Simulation summary

cubic RuMoV2 (Fm-3m, #225) (at a pressure of 4.5 GPa) was studied in WC (remark: without LO-TO splitting), where its maximum zone-center phonon frequency (no LO-TO splitting) equals 265 1/cm.
hexagonal ReCaH9 (P63/mmc, #194) was studied in PET-OMat-S+D3(BJ) (machine-learned potential) (remark: without LO-TO splitting), where its maximum zone-center phonon frequency (no LO-TO splitting) equals 2113 1/cm.
WC-type NbN (P-6m2) (+1% biaxial strain in the (0001) plane) was studied in optB88-vdW (remark: without LO-TO splitting), where its maximum zone-center phonon frequency (no LO-TO splitting) equals 522 1/cm.
As measured, BAs (F-43m) has a highest zone-centre phonon of 698 cm⁻¹ (zinc blende, single crystal, 294 K, Raman spectroscopy). Within LDA, cubic BAs (F-43m, #216) (remark: without LO-TO splitting) is found to have a maximum zone-center phonon frequency (no LO-TO splitting) of 699 1/cm.
monoclinic AuRbBr4 (P21/c, #14) was studied in PBEsol (remark: without LO-TO splitting), where its maximum zone-center phonon frequency (no LO-TO splitting) equals 248 1/cm.
Within SevenNet-0 (machine-learned potential), orthorhombic Ga2InAs3 (Imm2, #44) (remark: without LO-TO splitting) is found to have a maximum zone-center phonon frequency (no LO-TO splitting) of 215 1/cm.
In experiments on unstrained InSb (F-43m), the highest zone-centre phonon is 184.8 cm⁻¹. Within LDA, zinc-blende InSb (biaxially strained by +1.5% in the (001) plane) (remark: without LO-TO splitting) is found to have a maximum zone-center phonon frequency (no LO-TO splitting) of 176 1/cm.
Within rev-vdW-DF2, trigonal SnAl2CdO6 (P-3m1, #164) (biaxially strained by -1.5% in the (0001) plane) (remark: without LO-TO splitting) is found to have a maximum zone-center phonon frequency (no LO-TO splitting) of 870 1/cm.
In experiments on CdS (F-43m), the highest zone-centre phonon is 246 cm⁻¹ (film, 4.1 nm, 100 K, in situ resonant Raman). wurtzite CdS (P63mc, #186) was studied in CHGNet 0.3.0+D3(BJ) (machine-learned potential) (remark: without LO-TO splitting), where its maximum zone-center phonon frequency (no LO-TO splitting) equals 288 1/cm.
Cd2SSe (P3m1) (+0.75% biaxial strain in the (0001) plane) was studied in PBEsol (remark: without LO-TO splitting), where its maximum zone-center phonon frequency (no LO-TO splitting) equals 259 1/cm.
Within MACE-MPA-0 (machine-learned potential), trigonal KCsI2 (P-3m1, #164) (remark: without LO-TO splitting) is found to have a maximum zone-center phonon frequency (no LO-TO splitting) of 111 1/cm.
Within MACE-MPA-0 (machine-learned potential), rhombohedral NiV3Zr2 (R-3m, #166) (remark: without LO-TO splitting) is found to have a maximum zone-center phonon frequency (no LO-TO splitting) of 190 1/cm.